Calculations on a B-on-C substitution ($\mathrm{B_{C}}$) in GeSi$_4$C [Cm, #8] (1 in 6) with GFN1-xTB (tight binding) yield a density of states within about 0.4 eV of the Fermi level of 0.118 states/eV per atom.

Calculations on InAgCs$_2$BrCl$_5$ [I4mm, #107] with PBEsol yield a shear modulus (Hill average) of 11.94 GPa, a Young's modulus (Hill average) of 31.80 GPa, a highest zone-centre vibration of the computed cell of 265.1 cm⁻¹, an energy of mixing from Cs2AgInBr6 and Cs2AgInCl6 in the Fm-3m structure of 3.429 meV/atom, a Poisson's ratio (Hill average) of 0.332 and a longitudinal speed of sound in a polycrystal of 3.318 km/s.

Calculations on VPtSi [F-43m] with revPBE yield a density of states within about 0.2 eV of the Fermi level of 0.764 states/eV per atom, a spin polarisation near the Fermi level of 97.85 % and a largest spin moment on one atom of 0.992 μB.

Calculations on Zr$_5$CN$_4$ [I4/mmm, #139] with SevenNet-l3i5 (machine-learned potential) yield a shear modulus (Hill average) of 126.1 GPa, a Young's modulus (Hill average) of 322.4 GPa, an elastic constant C11 of 404.9 GPa, an elastic constant C12 of 195.9 GPa, an elastic constant C13 of 132.1 GPa and an elastic constant C33 of 452.4 GPa.

Calculations on a neutral Si-on-Ni antisite (site 3 of 3) in VCo4Ni3Si4 [Pm] (24-atom cell, from the pure elements) with PBE (remark: doubtful: it includes the strain energy of another functional's geometry) yield a formation energy of 0.57 eV.

Calculations on the (010) surface of ZrTiSi2 [Pmc21] (10.4 Å film) with PET-OMat-S (machine-learned potential) yield a surface energy of 2.13 J/m2.

With PBEsol, we obtain for a neutral N vacancy ($\mathrm{V_{N}}$) in Ti$_2$CN [R$\bar{3}$m, #166] (32-atom cell, from the pure elements) a formation energy of 2.95 eV.

Calculations on a hexagonal WN(11$\bar{2}$0) slab [P$\bar{6}$m2, #187] (8.5 Å film) with r²SCAN yield a density of states within about 0.2 eV of the Fermi level of 0.456 states/eV per atom.

With LDA, we obtain for a Zn-on-Ga substitution ($\mathrm{Zn_{Ga}}$) in ordered Ga$_{0.25}$Al$_{0.75}$N [P3m1, #156] (1 in 4) (remark: doubtful: it includes the strain energy of another functional's geometry) a substitution energy of 2.46 eV.

Calculations on Li2TaNbO6 [R-3] with RPBE (remark: doubtful) yield a hole mass (harmonic mean over directions) of 1.843 m_e.

With PBE, we obtain for TiAlSi [Pm] (remark: doubtful: it includes the strain energy of another functional's geometry) an energy of mixing from TiSi2 and TiAl2 in the Cmcm structure of -26.09 meV/atom.

With PBEsol, we obtain for a delta-Ni$_2$Al$_3$(0001) slab (14.6 Å film) a density of states within about 0.2 eV of the Fermi level of 0.259 states/eV per atom.

With HSE06, we obtain for Ge4Se3S [Pm] a calculated band gap of 1.32 eV. In the lab, GeS0.25Se0.75 (alloy, Pnma) shows a band gap of 1.27 eV (nanostructure, diffuse reflectance).

With PBE, we obtain for the (11-20) surface of MgSnCTe [R3m] (7.8 Å film) an electron affinity of 4.34 eV.

With PBE, we obtain for a Se-on-As substitution ($\mathrm{Se_{As}}$) in Mg$_6$As$_2$BiSb [Fmm2, #42] (1 in 10) a lattice constant a of 8.911 Å, a lattice constant b of 9.341 Å, a lattice constant c of 13.28 Å, a mean distance from the doped site to its 6 nearest neighbours of 2.852 Å and a change in volume per atom of 0.813 %.

Calculations on a Ti-on-Ta substitution ($\mathrm{Ti_{Ta}}$) in ordered Ta$_{0.5}$Nb$_{0.5}$P [P$\bar{6}$m2, #187] (1 in 9) with PBE yield a density of states within about 0.4 eV of the Fermi level of 0.301 states/eV per atom.

Calculations on a zinc-blende Si$_{0.5}$Ge$_{0.5}$(110) slab (15.7 Å film, hydrogen-capped) with HSE06@PBE yield a calculated smallest direct gap of 1.525 eV.

Calculations on an Al-on-Si substitution ($\mathrm{Al_{Si}}$) (site 2 of 6) in Si$_3$CGe$_2$ [Cm, #8] (1 in 18) with PBE yield a lattice constant a of 16.01 Å, a lattice constant b of 3.589 Å, a lattice constant c of 7.420 Å, a mean distance from the doped site to its nearest neighbour of 2.021 Å and a change in volume per atom of 0.148 %.

Calculations on a PdPtFe$_2$(110) slab [Pmmm, #47] (8.7 Å film) with LDA (remark: doubtful: it includes the strain energy of another functional's geometry) yield a surface energy of 2.46 J/m2.

With r²SCAN, we obtain for ordered Mg$_{0.75}$Zn$_{0.25}$O [P4/mmm, #123] a calculated band gap of 3.36 eV.

With MACE-MPA-0 (machine-learned potential), we obtain for a neutral Pd-on-Pt antisite defect ($\mathrm{Pd_{Pt}}$) in PdPt$_2$ [P$\bar{3}$m1, #164] (27-atom cell, Pd-rich) a formation energy of -0.07 eV.

Calculations on a nanosheet of ordered HfSe$_{1.5}$S$_{0.5}$ [Cm, #8] (3 layers) with PBE+rVV10L yield a calculated band gap of 0.42 eV. As measured, bulk HfSe1.5S0.5 (alloy, P-3m1) has a band gap of 1.35 eV (300 K, optical absorption edge).

Calculations on a neutral Mg vacancy ($\mathrm{V_{Mg}}$) (site 2 of 4) in ordered MgS$_{0.25}$Se$_{0.75}$ [R3m, #160] (32-atom cell, from the pure elements) with LDA yield a formation energy of 5.36 eV.

Calculations on ordered Hf$_{0.25}$Zr$_{0.25}$Ti$_{0.5}$Ge$_{0.5}$Si$_{1.5}$ [C2, #5] with r²SCAN yield a density of 6.013 g/cm³, a mean distance to the nearest neighbour of 2.606 Å, a lattice constant a of 8.793 Å, a lattice constant b of 8.561 Å, a lattice constant c of 4.984 Å and a β of the conventional cell of 90.13 °.

With r²SCAN, we obtain for a NiIrTi$_2$Si$_2$(100) slab [Pmn2$_1$, #31] (3.7 Å film) a work function of 4.56 eV.

With PBEsol, we obtain for a neutral Ge vacancy ($\mathrm{V_{Ge}}$) in Mn$_3$Ge [Pm$\bar{3}$m, #221] (32-atom cell) (remark: doubtful) a net spin moment of the cell of 39.52 μB.

With Stillinger-Weber (force field), we obtain for ordered Cd$_{0.25}$Zn$_{0.75}$S$_{0.75}$Se$_{0.25}$ [Cm, #8] a volume of 21.8 Å³/atom.

With r²SCAN+rVV10, we obtain for BiTeI [P3m1, #156] a calculated smallest direct gap of 1.506 eV. Experiment gives BiTeI (P-3m1) a band gap of 0.38 eV.

Calculations on Ga substituting for Al in TiTaAlC [P-3m1] (1 in 8) with optB86b-vdW (remark: doubtful: it includes the strain energy of another functional's geometry) yield a substitution energy of -0.08 eV.

With PET-OMat-S (machine-learned potential), we obtain for W$_2$NbHfC$_3$ [R3m, #160] a bulk modulus of 264 GPa.

With rSCAN, we obtain for a NbZrCN(110) slab [P4/mmm, #123] (6.9 Å film) a density of states within about 0.2 eV of the Fermi level of 0.388 states/eV per atom.

With MACE-MPA-0 (machine-learned potential), we obtain for the (100) surface of Co3Ni2Si10 [C2/m] (11.0 Å film) a surface energy of 1.61 J/m2.